PBE predicts that PtCuNi (F-43m) has an E$_{form}$ of 0.37 eV per atom.
GFN1-xTB (tight binding) predicts that rhombohedral Co$_2$Ni$_3$Si$_{10}$ (R$\bar{3}$m, #166) (+1.6% equibiaxial strain in (0001)) has a strain energy of 4.051 meV/atom and a ⟨σ$_∥$⟩ (tension positive) of 2.679 GPa.
When InSb (F-43m) is measured, the volume is 33.85 Å³/atom (diffraction). PET-OMat-S (machine-learned potential) gives hexagonal indium antimonide (P6$_3$/mmc, #194) an average volume per atom of 29.6 Å3/atom.
PBE gives tetragonal MoO$_6$W (P4/mmm, #123) (+0.5% equibiaxial strain in (001)) a lowest zone-center optical phonon frequency (negative if imaginary) of -407.9 1/cm.
MACE-MPA-0 (machine-learned potential) gives ordered Ba0.5Ca0.5TiO3 (P4mm) an average volume per atom of 12.9 Å3/atom.
PET-OMat-S (machine-learned potential) predicts that tetragonal N$_2$WZr (P4/mmm, #123) (at 3 GPa) has an average volume per atom of 11.0 Å3/atom.
r²SCAN+rVV10 predicts that trigonal Co$_5$Ni$_4$Pd (P3m1, #156) (remark: doubtful: it includes the strain energy of another functional's geometry) has an E$_{form}$ of 0.04 eV per atom.
Experiment gives unstrained Li13Sn5 (P-3m1) a volume of 18.20 Å³/atom (diffraction). r²SCAN gives Li13Sn5 (P-3m1) (+0.8% uniaxial strain along [1-100]) an average volume per atom of 18.1 Å3/atom.
PBEsol predicts that trigonal SiSn$_3$ (P3m1, #156) has a lowest zone-center optical phonon frequency (negative if imaginary) of 34.52 1/cm.
PBE+D3(BJ) predicts that a freestanding sheet of AlBP$_2$ has a theoretical minimum direct band gap of 1.787 eV.
PBEsol gives monoclinic C$_8$GeSi$_7$ (Pm, #6) an average volume per atom of 10.5 Å3/atom.
PBE predicts that tetragonal Ga$_2$NiSe$_4$ (I$\bar{4}$2m, #121) (+1% equibiaxial strain in (001)) has an average volume per atom of 24.6 Å3/atom.
rev-vdW-DF2 gives monoclinic BiGe$_2$Sb$_3$Te$_8$ (Pm, #6) (-0.8% equibiaxial strain in (001)) an average volume per atom of 31.3 Å3/atom.
SevenNet-0 (machine-learned potential) predicts that orthorhombic NbO$_8$TaV$_2$ (C222, #21) (-3% equibiaxial strain in (001)) has a strain energy of 10.65 meV/atom and a ⟨σ$_∥$⟩ (tension positive) of -4.380 GPa.
GFN1-xTB (tight binding) predicts that Ge7C (P3m1) (remark: without LO-TO splitting) has a highest Γ-point phonon frequency of 510 1/cm.
PET-OMat-S (machine-learned potential) gives hexagonal NiRu$_3$ (P$\bar{6}$m2, #187) an E$_{form}$ of 0.07 eV per atom.
rev-vdW-DF2 gives hexagonal Mo$_3$Se$_8$W (P$\bar{6}$m2, #187) (+1% equibiaxial strain in (0001)) a strain energy of 2.536 meV/atom and a ⟨σ$_∥$⟩ (tension positive) of 2.072 GPa.
In experiments on unstrained Hf2SSe3 (alloy, P-3m1), the band gap is 1.35 eV (300 K, optical absorption edge). LDA gives Hf2SSe3 (P3m1) (-1.2% uniaxial strain along [11-20]) (remark: doubtful: the gap is so narrow that the bands may be crossed or inverted) a theoretical band-gap energy of 0.03 eV.
GLLB-SC gives tetragonal InNaTe$_2$ (I4/mcm, #140) (at 1 GPa) a theoretical band-gap energy of 1.42 eV.
GW (G₀W₀@PBEsol) predicts that trigonal calcium nitride chloride (P$\bar{3}$m1, #164) has a theoretical band-gap energy of 3.32 eV.
GFN1-xTB (tight binding) predicts that trigonal MoS$_2$Se$_6$W$_3$ (P3m1, #156) has a theoretical minimum direct band gap of 1.457 eV.
MACE-MPA-0 (machine-learned potential) gives orthorhombic CdLaLiP$_2$ (Pmmm, #47) an E$_{form}$ of -0.74 eV per atom.
MACE-MPA-0 (machine-learned potential) predicts that orthorhombic Mg$_3$O$_4$Sn (Cmmm, #65) (remark: without LO-TO splitting) has a highest Γ-point phonon frequency of 541 1/cm.
When Co (P63/mmc) is measured, the C44 is 75.5 GPa (single crystal, 300 K), the Poisson's ratio is 0.32 (α (hexagonal)), the longitudinal speed of sound is 5.73 km/s (polycrystal), the transverse speed of sound is 3.1 km/s (293 K) and the Debye temperature is 385 K (moderate-temperature value). PET-OMat-S (machine-learned potential) predicts that hcp cobalt (P6$_3$/mmc, #194) has an elastic stiffness coefficient c$_{44}$ of 80.29 GPa, a polycrystalline Poisson's ratio ν (Hill average) of 0.244, a polycrystalline longitudinal elastic wave velocity v$_l$ of 5.505 km/s, an aggregate shear-wave velocity V$_S$ of 3.206 km/s and a Debye temperature Θ$_D$ from the average sound velocity of 479.1 K.
When unstrained Bi2ClLuO4 (P4/mmm) is measured, the volume is 16.18 Å³/atom (diffraction). PBE gives tetragonal Bi$_2$ClLuO$_4$ (P4/mmm, #123) (-1% equibiaxial strain in (001)) an average volume per atom of 16.6 Å3/atom.
PBE0@PBE predicts that orthorhombic Ge$_3$N$_8$Si$_3$ (Imm2, #44) has a theoretical band-gap energy of 3.97 eV.
PBE predicts that alpha-alumina (R$\bar{3}$c, #167) (-2.4% equibiaxial strain in (0001)) has a strain component in the direction normal to (0001) of 1.167 %.
PBE+D3(BJ) gives 1T-TiSe2 (P-3m1) (at 4 GPa) (remark: without LO-TO splitting) a highest Γ-point phonon frequency of 337 1/cm.
PBEsol predicts that orthorhombic GeHf$_8$Si$_7$ (Fmmm, #69) (cell parameters taken from Ti$_8$Si$_7$Ge) has an average nearest-neighbor distance ⟨d$_{NN}$⟩ of 2.615 Å and a mean distance d$_{avg}$ of the 12 nearest atoms from the Hf site of 2.732 Å.
PBEsol gives Zr2TiWSi4 (Pmm2) an E$_{form}$ of -0.48 eV per atom.
In experiments on unstrained GeRu (B20 cubic, P213), the band gap is 0.15 eV (ceramic, electrical resistivity). HSE06 gives B20 GeRu (-2% equibiaxial strain in (111)) (remark: doubtful: the step to a band edge, which was taken from another method's bands, may not hold here) a theoretical minimum direct band gap of 0.579 eV.
LDA gives trigonal CoIr$_3$Ni$_2$Si$_3$ (P3m1, #156) a total magnetic moment per atom of 0.13 μB per atom.